Simulation summary

Within RPBE, TiSi (Cmmm) is found to have a V/N of 15 Å3/atom. Within PBE, Ga₂AlAs₃ (#44) is found to have a calculated bandgap energy of 0.7 eV. AuZn₃ (#187) was studied in WC, where its ΔEf equals -0.1 eV/atom. When AuZn3 (Pm-3n) is measured, the formation enthalpy is -93.8 kJ/mol, or -0.243 eV/atom (298 K). Sn₄SiC₃ (#156) was studied in PBEsol, where its electronic density of states near the Fermi level (within about 0.2 eV) equals 0.317 states/eV per atom. Within PBEsol, pyrite copper disulfide (-2% [111] uniaxial strain) is found to have a calculated bandgap energy of 0.0 eV. When unstrained CuS2 (Pa-3) is measured, the band gap is 0 eV (a metal, no gap). Ga₂Al₄As₃Sb₃ (#8) (under +6.75% shear between [100] and [010]) was studied in MACE-MPA-0 (machine-learned potential), where its E_strained − E_unstrained equals 14.15 meV/atom and its shearing stress (τ) equals 2.516 GPa. WMo₂Si₆ (#21) (+1% [100] uniaxial strain) was studied in PBEsol (remark: without LO-TO splitting), where its highest Γ-point phonon frequency equals 423 cm-1. copper (#139) was studied in MEAM (force field), where its V/N equals 12 Å3/atom. Experiment gives Cu (Fm-3m) a volume of 11.60 Å³/atom (diffraction).